- monoclinic ScAg3As2O8 (space group C2/m), pressure: 4 GPa: HSE06 hybrid DFT volume 13.0 Å³/atom
- monoclinic NaPS (space group P21/m): DFT-LDA volume 21.1 Å³/atom
- orthorhombic Rb3KBr4F4 (space group Amm2): GGA-PBEsol volume 25.6 Å³/atom
- trigonal W2S3Te (space group P3m1), under uniaxial strain of -1% in the [11-20] direction: r2SCAN+D3(BJ) volume 19.4 Å³/atom
- Ti2Ni2InBi (space group I-42d): HISS volume 17.3 Å³/atom
- tetragonal V5MoSi2 (space group P-4m2): GGA-PBEsol volume 12.9 Å³/atom
- tetragonal MgScPt (space group I4mm): r2SCAN+rVV10 volume 18.4 Å³/atom
- tetragonal ZnO (space group I4/m): B3LYP volume 14.5 Å³/atom [experiment: ZnO (P63mc): volume = 11.90 Å³/atom (298 K, diffraction)]
- orthorhombic CsRbCaClI3 (space group Imm2): PET-MAD-S 1.6 (machine-learned potential) volume 45.2 Å³/atom
- Sr2Au2Zn3Si3 (space group C2): r2SCAN meta-GGA volume 19.9 Å³/atom
- trigonal Zr2O (space group P-3m1): r2SCAN meta-GGA volume 16.1 Å³/atom
- SnSiC (space group P-3m1): GGA-PBEsol volume 17.7 Å³/atom
- cubic BaSi2, ε_biax = -1% in the (111) plane: MACE-MPA-0 (machine-learned potential) volume 25.0 Å³/atom [experiment: unstrained BaSi2 (P-3m1): volume = 25.20 Å³/atom (diffraction)]
- rhombohedral InAl3As2Sb2 (space group R3m), ε_biax = -3% in the (0001) plane: HSE06 hybrid DFT volume 26.3 Å³/atom
- SnBr4 (space group P-43m): rev-vdW-DF2 volume 36.0 Å³/atom [experiment: SnBr4 (P21/c): volume = 38.96 Å³/atom (diffraction)]
- trigonal Zn8S3SeTe4 (space group P3m1): PET-OMat-S (machine-learned potential) volume 25.3 Å³/atom
- monoclinic Ba4Mg2BiAsSb2 (space group Pm): HSE06 hybrid DFT volume 37.1 Å³/atom
- orthorhombic HfSnGe2O8 (space group Cmmm): GGA-PBEsol volume 10.9 Å³/atom
- rhombohedral Zn4SSeTe2 (space group R3m): Stillinger-Weber (force field) volume 24.9 Å³/atom
- tetragonal Zn5Cu4 (space group I4/mmm), pressure: 12 GPa: HSEsol volume 11.7 Å³/atom
- trigonal InGaTe (space group P3m1), under uniaxial strain of -1% in the [0001] direction: DFT-LDA volume 25.7 Å³/atom
- rhombohedral MoBr3 (space group R-3c): BLYP (remark: not the ground state; doubtful) volume 27.3 Å³/atom [experiment: MoBr3 (Pmmn): volume = 28.53 Å³/atom (diffraction)]
- tetragonal Ti2MoNi (space group P4/mmm): HSE06 hybrid DFT volume 14.6 Å³/atom
- tetragonal Ba2Zn2BiSbF2 (space group P4mm): vdW-DF-cx volume 23.6 Å³/atom
- hexagonal MoB2 (space group P63/mmc): GGA-PBEsol volume 9.0 Å³/atom [experiment: MoB2 (P6/mmm): volume = 8.14 Å³/atom (diffraction)]
- MgTe (space group P42/mnm), at 4 GPa: DFT-LDA volume 23.9 Å³/atom [experiment: MgTe (P63mc) at ambient pressure: volume = 33.00 Å³/atom (diffraction)]
- wurtzite CdTe (space group P63mc): DFT-LDA volume 33.0 Å³/atom [experiment: CdTe (F-43m): volume = 34.01 Å³/atom (diffraction)]
- tetragonal K2SF4Cl2 (space group I4/m): mBEEF volume 21.6 Å³/atom
- trigonal TiSnPtSe6 (space group P3m1), ε_biax = +1.2% in the (0001) plane: HSE06+D3(BJ) volume 21.9 Å³/atom
- orthorhombic Al4AsP3 (space group Amm2): PET-OMat-S+D3(BJ) (machine-learned potential) volume 20.8 Å³/atom
- monoclinic SnBr2 (space group C2/m): rVV10 volume 32.0 Å³/atom
- tetragonal BaCdAsH (space group P4/nmm): PET-MAD-S 1.6 (machine-learned potential) volume 23.3 Å³/atom